DFT results

When Bi substituting for Te in K3TeH (space group Pm-3m) (1 in 8) is calculated with HSE06, the computed maximum bandgap in the neighbourhood of the Fermi energy is 2.008 eV, the computed HOMO-LUMO energy gap ΔEHL is 0.678 eV and the cell spin magnetic moment is 1 Bohr magnetons.
We ran HSE06 on Mg7PTe8 (space group Cm) (far pair) and found that its computed maximum bandgap in the neighbourhood of the Fermi energy is 1.120 eV, its computed HOMO-LUMO energy gap ΔEHL is 1.120 eV and its defect pairing energy (negative when pairing is favourable) is -0.170 eV.
When Cu2CdSnTe4 (space group I-42m) is calculated with B3LYP (remark: doubtful), the computed maximum bandgap in the neighbourhood of the Fermi energy is 0.832 eV.
When Sn on the Si site in Zn2GeSiP4 (space group I-4, No. 82) (1 out of 4) is calculated with DD-PBE0, the computed maximum bandgap in the neighbourhood of the Fermi energy is 1.658 eV and the computed HOMO-LUMO energy gap ΔEHL is 1.658 eV.
When a neutral native Se interstitial in Ca8N4Se (space group I-4m2, No. 119) (supercell size: 26 atoms) is calculated with HSE06, the computed maximum bandgap in the neighbourhood of the Fermi energy is 0.520 eV and the computed HOMO-LUMO energy gap ΔEHL is 0.000 eV.
When La3NiInSbS6 (space group P1, No. 1) (middle dopant–dopant configuration) is calculated with GGA-PBEsol (remark: not the ground state; doubtful), the computed maximum bandgap in the neighbourhood of the Fermi energy is 0.284 eV.
When undoped ZrSiO4 (I41/amd) is measured, the band gap is 7.1 eV (estimate from synchrotron-excited luminescence spectra). When Pt on the Si site in reidite (zirconium(IV) silicate) (space group I41/a, No. 88) (1 out of 8) is calculated with HSE06, the computed maximum bandgap in the neighbourhood of the Fermi energy is 3.341 eV and the computed HOMO-LUMO energy gap ΔEHL is 3.341 eV.
In experiments on YCuO2 (phase not stated), the optical gap is 3.5 eV. We ran HSE06 on delafossite YCuO2 (space group R-3m, No. 166) and found that its computed maximum bandgap in the neighbourhood of the Fermi energy is 3.950 eV and its computed HOMO-LUMO energy gap ΔEHL is 3.950 eV.
We ran DD-RSH-CAM on Lu on the Sc site (site 2 of 3) in YSc2InN4 (yttrium scandium indium nitride) (space group C2/m, No. 12) (1 out of 12) and found that its computed maximum bandgap in the neighbourhood of the Fermi energy is 2.006 eV and its computed HOMO-LUMO energy gap ΔEHL is 2.006 eV.
When a neutral native Ba interstitial in Ba3Cr2S6 (barium chromium sulfide) (space group R-3c, No. 167) (supercell size: 44 atoms) is calculated with GGA-PBEsol (remark: not the ground state; doubtful: the moment doesn't fit the electron count, so bands are partly filled on this k-mesh), the computed maximum bandgap in the neighbourhood of the Fermi energy is 0.569 eV and the computed HOMO-LUMO energy gap ΔEHL is 0.000 eV.
When the neutral Cu vacancy in K4AuCuAs2 (potassium gold copper arsenide) (space group C2/m, No. 12) (supercell size: 32 atoms) is calculated with r²SCAN, the computed maximum bandgap in the neighbourhood of the Fermi energy is 1.148 eV and the computed HOMO-LUMO energy gap ΔEHL is 0.000 eV.
We ran HSE06+D3(BJ) on VO3 (vanadium oxide) (space group C2/m, No. 12) (remark: doubtful) and found that its computed maximum bandgap in the neighbourhood of the Fermi energy is 1.968 eV.